DFT results

formula  symmetry  case  functional  remark  result  experiment
ordered Ba₀.₅Sr₀.₅Cl₂  R-3m, rhombohedral  (11-20) facet, film 5.0 angstroms in thickness  PBEsol  -  computed minimum vertical band gap 4.975 eV  -
Co₄PtNi  P6/mmm, hexagonal  neutral cobalt-on-platinum antisite defect, 36-atom simulation cell  PBEsol  -  average DOS within approximately ±0.4 eV of the Fermi level 1.064 states/eV per atom; spin polarization around the Fermi energy -68.53 %; total magnetic moment per cell 50.07 μB; maximum spin magnetic moment on a single atom 1.807 μB  -
Pb₃Sn₂Se₂Te₃  C2/m, monoclinic  (100) facet, film 12.8 angstroms in thickness  PBEsol  -  electron affinity 4.1 eV  -
Sc₂Fe₃Ir  R-3m, rhombohedral  neutral scandium vacancy, relative to the pure elements, supercell of 24 atoms  HSE06  doubtful: it includes the strain energy of another functional's geometry  formation energy 3.9 eV  -
Fe₄CoAl₂  R-3m, rhombohedral  (0001) facet, film 17.3 angstroms in thickness  PBEsol  -  mean NN distance 2.377 angstrom; film thickness (nucleus to nucleus) 16.18 angstrom; shortest interatomic contact 2.318 angstrom  -
Sc4Os7Ge6  Im-3m  -  revTPSS  -  average DOS within approximately ±0.4 eV of the Fermi level 0.724 states/eV per atom  -
KCuTe  P-6m2, hexagonal  -  r2SCAN  -  cell volume per atom 29 Å^3/atom  KCuTe (P63/mmc): volume = 28.57 Å³/atom (diffraction)
NaSe  P6₃/mmc, hexagonal  substitutional antimony on the selenium site, substitution level 1/16  HSE06  doubtful: it includes the strain energy of another functional's geometry  substitution energy 2.0 eV  -
SnHgS₂  P-3m1, trigonal  -  r2SCAN  -  cell volume per atom 27 Å^3/atom  -
SrPd₂Sb  Pnma, orthorhombic  (100) facet, film 11.6 angstroms in thickness  LDA  doubtful: it includes the strain energy of another functional's geometry  surface energy σ 1.2 J/m^2  -
LuCu₂Si₂  I4/mmm, tetragonal  (100) facet, film 3.9 angstroms in thickness  r2SCAN+SOC  -  surface energy σ 1.7 J/m^2  -
CuAlSeS  Cc  -  LDA  -  computed band-gap energy 1.3 eV  -
Ti₆PtGe₂  P-62m, hexagonal  neutral titanium-on-germanium antisite defect, 27-atom simulation cell  PBEsol  -  average DOS within approximately ±0.4 eV of the Fermi level 1.023 states/eV per atom  -
CsNaCdO2  C2/c  -  PBEsol  -  isotropic aggregate VS 1.487 km s⁻¹; θD from elastic constants 188.2 K  -
Cd3S2Se  P63mc  (10-10) surface, 10.9 Å film  HSE06  -  computed minimum vertical band gap 2.169 eV  -
MgCd2ZnO4  Cm  neutral Cd vacancy (site 4 of 4), 32-atom cell  r2SCAN  -  mean radial shift ⟨Δr⟩ of the defect's first neighbours (negative if inward) 0.096 angstrom; largest host-atom relaxation distance 0.189 angstrom  -
KTlCl₂  P4/mmm, tetragonal  substitutional rubidium on the potassium site, substitution level 1/8  HSE06  -  computed largest energy gap near the Fermi level 2.979 eV; computed energy gap between occupied and unoccupied states 2.979 eV  -
rhombohedral Bi  R-3m  -  r2SCAN  doubtful  average DOS within approximately ±0.4 eV of the Fermi level 0.135 states/eV per atom  -
Sc₂RhZn  Fm-3m, cubic  (110) facet, film 11.5 angstroms in thickness  WC  doubtful  average DOS within approximately ±0.2 eV of the Fermi level 0.722 states/eV per atom  -
CaMgLa₄Se₂S₄  Pm, monoclinic  -  PET-OMat-S (machine-learned potential)  -  GH 33.26 GPa; E_VRH 85.30 GPa; highest phonon frequency at q = 0 for the cell used in the calculation 272.1 cm-1; excess enthalpy over a mechanical mixture of P2/m CaMgLa₄S₆ and P2/m CaMgLa₄Se₆ 13.20 meV/atom; isotropic Poisson ratio (VRH) 0.282; longitudinal wave velocity of the polycrystalline aggregate 4.672 km s⁻¹  -
CdGeN₂  I-42d, tetragonal  (110) facet, film 3.5 angstroms in thickness  PET-OMat-S (machine-learned potential)  -  surface energy σ 1.2 J/m^2  -
Ti₃Ag₄  I4/mmm, tetragonal  -  r2SCAN  -  lattice parameter a 3.316 angstrom; c-axis lattice parameter 21.49 angstrom  -
ordered Ru₂Si₀.₅Ge₀.₅  Pmn2₁, orthorhombic  -  BEEF-vdW  -  average DOS within approximately ±0.4 eV of the Fermi level 0.896 states/eV per atom; excess enthalpy over a mechanical mixture of Pnma Ru₂Si and Pnma Ru₂Ge 8.322 meV/atom  -
Zr₂ZnAl  I4/mmm, tetragonal  (100) facet, film 6.4 angstroms in thickness  r2SCAN  -  mean NN distance 2.907 angstrom; film thickness (nucleus to nucleus) 4.377 angstrom; shortest interatomic contact 2.855 angstrom  -
Zr₃Pt₃ZnGa₂  Amm2, orthorhombic  -  SG4  -  average DOS within approximately ±0.4 eV of the Fermi level 0.475 states/eV per atom  -
Ta₂NbVN₄  P-6m2, hexagonal  substitutional oxygen on the nitrogen site (next to 3 Ta and 3 V), substitution level 1/16  r2SCAN+rVV10  -  substitution energy -1.1 eV  -
Zr₄O  R-3, rhombohedral  neutral zirconium self-interstitial, 30-atom simulation cell  HSE06  -  average DOS within approximately ±0.4 eV of the Fermi level 0.476 states/eV per atom  -
trirutile ZnTa₂O₆  -  substitutional tellurium on the tantalum site, substitution level 1/8  PBEsol  -  computed largest energy gap near the Fermi level 1.130 eV; computed energy gap between occupied and unoccupied states 0.000 eV  undoped ZnTa2O6 (Pbcn): band gap = 4.36 eV
Hf₂N  Pnnm, orthorhombic  -  PBEsol  -  average DOS within approximately ±0.4 eV of the Fermi level 0.465 states/eV per atom  -
Pt4S4Se3Te  P3m1  Cr substituting for Pt (next to 6 Se), 1 in 12  LDA  doubtful: it includes the strain energy of another functional's geometry  substitution energy -0.2 eV  -
CaPtF₆  R-3, rhombohedral  substitutional aluminum on the platinum site, substitution level 1/4  N12  doubtful  total magnetic moment per cell 0.074 μB; maximum spin magnetic moment on a single atom 0.028 μB  -
YRh₂PtB  P2/m, monoclinic  substitutional hafnium on the yttrium site, substitution level 1/6  SG4  -  average DOS within approximately ±0.4 eV of the Fermi level 0.332 states/eV per atom  -